Task: estimate the HISS result for Mn2Pt10AsP [I4/mmm].
Answer: magnetic moment 0.7 μB per atom

Q: What does HSEsol give for Si2GeSn [R-3m]?
A: The mean density of states in a window of roughly ±0.4 eV centred on EF is 0.022 states/eV per atom.

Task: estimate the HSE06 result for Na at the Zn position in cubic zinc peroxide (substituted fraction x = 1/16).
Answer: calculated largest spacing between adjacent energy levels near the Fermi level 4.537 eV and calculated E_gap (HOMO-LUMO) 0.000 eV
In the lab, ZnO2 (Pa-3) shows a band gap of 4.6 eV (nanostructure, optical absorption).

Task: estimate the r²SCAN result for B2 TiCo [Pm-3m].
Answer: mean density of states in a window of roughly ±0.4 eV centred on EF 0.646 states/eV per atom, spin polarization near the Fermi level 63.65 % and maximum local spin moment 1.382 μB

Task: estimate the SevenNet-0 (machine-learned potential) result for SnLiAs [No. 166].
Answer: stiffness matrix element C44 15.94 GPa and Poisson's ratio νH in the Hill approximation 0.310

Q: What does EV93 give for a (100)-oriented surface of Ti3ZrN4 [No. 139] (d_slab = 8.6 Å)?
A: The mean density of states in a window of roughly ±0.2 eV centred on EF is 0.527 states/eV per atom.

Task: estimate the LDA result for a neutral H interstitial in Fe8Al [I4/mmm] (27-atom cell, Al-rich) (remark: doubtful: it includes the strain energy of another functional's geometry).
Answer: formation energy E_f -0.7 eV

Task: estimate the GGA-PBEsol result for a (001)-oriented surface of HfCu2SSe2 [No. 12] (d_slab = 13.3 Å).
Answer: γ_surf 0.4 J/m^2

Task: estimate the HSE06 result for Ni3PdPtFe5 [No. 38].
Answer: calculated Eg 0.0 eV

Task: estimate the r²SCAN+SOC result for a (100)-oriented surface of Pd6Pt2Nb [No. 12] (d_slab = 11.1 Å).
Answer: E_vac − EF 4.7 eV

Task: estimate the GGA-PBEsol result for a neutral In vacancy defect (site 6 of 7) in AlIn7P6As2 [No. 160] (relative to the pure elements, supercell of 48 atoms).
Answer: formation energy E_f 2.8 eV

Q: What does GGA-PBEsol give for Cs3As (cesium arsenide) [No. 185]?
A: The formation enthalpy is -0.3 eV atom⁻¹.

Task: estimate the PET-OMat-S (machine-learned potential) result for GaAg2S3 [No. 9].
Answer: volume 23 A^3/atom

Q: What does PET-OMAD-S (machine-learned potential) give for TiHfN2 [No. 194]?
A: The compression modulus is 246 GPa.

Q: What does PET-MAD-S 1.6 (machine-learned potential) give for Ba4SrCa2 [R-3m]?
A: The compression modulus is 11 GPa.

Task: estimate the r²SCAN+rVV10 result for Nb at the Al position in gamma′-trinickel aluminide [No. 221] (substituted fraction x = 1/8).
Answer: mean density of states in a window of roughly ±0.4 eV centred on EF 0.587 states/eV per atom, spin polarization near the Fermi level -44.74 % and maximum local spin moment 0.308 μB